Computed values

Calculations on Ni₂PtCo₂(110) surface in I4/mmm, tetragonal (3.6 Å film) with HSE03 yield a computed band gap of 0.00 eV.
Calculations on cotunnite-type MnF₂(001) surface (10.3 Å film) with hybrid DFT (HSE06) (remark: not the ground state; doubtful: the cells may differ in a second way, such as a distortion that only some of them made, so their differences needn't come from the stated change) yield a computed band gap of 4.31 eV. Experimentally, bulk MnF2 (rutile, P42/mnm) has a band gap of 9.0 eV.
Calculations on the (10-11) surface of Ca3Mg4Y2 in P-3m1 (12.9 Å film) with hybrid DFT (HSE06) yield a computed band gap of 0.00 eV.
With rev-vdW-DF2, we obtain for a sheet of P in P-3m1 (2 layers) a computed band gap of 1.14 eV. In the lab, P (black phosphorus, orthorhombic) shows an optical gap of 1.73 eV (monolayer, direct, approximate).
Calculations on IrCs₂Cl₄Br₂ in I4/mmm, tetragonal with DFT (r2SCAN) yield a computed band gap of 0.00 eV.
Calculations on a (100) film of Sr2Pd2Ga (about 10 Å thick (on the ordered crystal's own axes), with Ba for the outermost Sr) with hybrid DFT (HSE06) yield a computed band gap of 0.00 eV.
With hybrid DFT (HSE06), we obtain for AlNbZrC(112̄0) surface in P6̄m2, hexagonal (4.8 Å film) a computed band gap of 0.00 eV.
Calculations on Zn₃Cu₂Au₄(010) surface in C2/m, monoclinic (3.8 Å film) with HISS yield a computed band gap of 0.00 eV.
With hybrid DFT (HSE06), we obtain for Sn₄Ni₂Pd(110) surface in C2/m, monoclinic (11.6 Å film) a computed band gap of 0.00 eV.
With TASK, we obtain for a sheet of Hf2ZrTiS8 in Pm (1 layer) a computed band gap of 1.29 eV.
With HISS, we obtain for ordered Cd₀.₆Zn₀.₄S(100) surface in C2, monoclinic (13.4 Å film) a computed band gap of 2.56 eV.
Calculations on Lu2AuCu in Pmc21 with r2SCAN+SOC yield a computed band gap of 0.00 eV.
With hybrid DFT (HSE06), we obtain for NiRhSi₄(112̄0) surface in R3̄m, rhombohedral (5.8 Å film) a computed band gap of 0.00 eV.
Calculations on Eu₂CN₂Cl₂(010) surface in C2/m, monoclinic (10.3 Å film) with hybrid DFT (HSE06) yield a computed band gap of 2.42 eV.
With DFT (LDA), we obtain for a (100) slab of AlScGe (about 8 Å thick (on the ordered crystal's own axes)) a computed band gap of 0.00 eV.
With rVV10, we obtain for a 2D sheet of RuSe₂ in C2/m, monoclinic (2 layers) a computed band gap of 0.57 eV. Measurements on bulk RuSe2 (Pa-3) find a band gap of 0.76 eV (single crystal, optical absorption).
With DFT-PBEsol, we obtain for Ge4C in R-3m a computed band gap of 0.00 eV.
With DFT-PBEsol, we obtain for the (100) surface of In2GaAl2As5 in C2 (13.9 Å film) a computed band gap of 0.85 eV.
With hybrid DFT (HSE06), we obtain for the (010) surface of Bi2SSe2 in Pnma (4.1 Å film) a computed band gap of 2.23 eV.
With HISS, we obtain for a (100) slab of ScGeO (about 7 Å thick (on the ordered crystal's own axes)) a computed band gap of 0.00 eV.
With hybrid DFT (HSE06), we obtain for the (110) surface of PtCuAl in F-43m (8.2 Å film) a computed band gap of 0.00 eV.
Calculations on Ti5Zn2Al in I4/mmm with hybrid DFT (HSE06) yield a computed band gap of 0.00 eV.
With r2SCAN+D3(BJ), we obtain for SbP₃S₆ in Pmc2₁, orthorhombic a computed band gap of 0.62 eV.
With HSE03, we obtain for monoclinic ScOF in P2₁/c, monoclinic a computed band gap of 6.07 eV.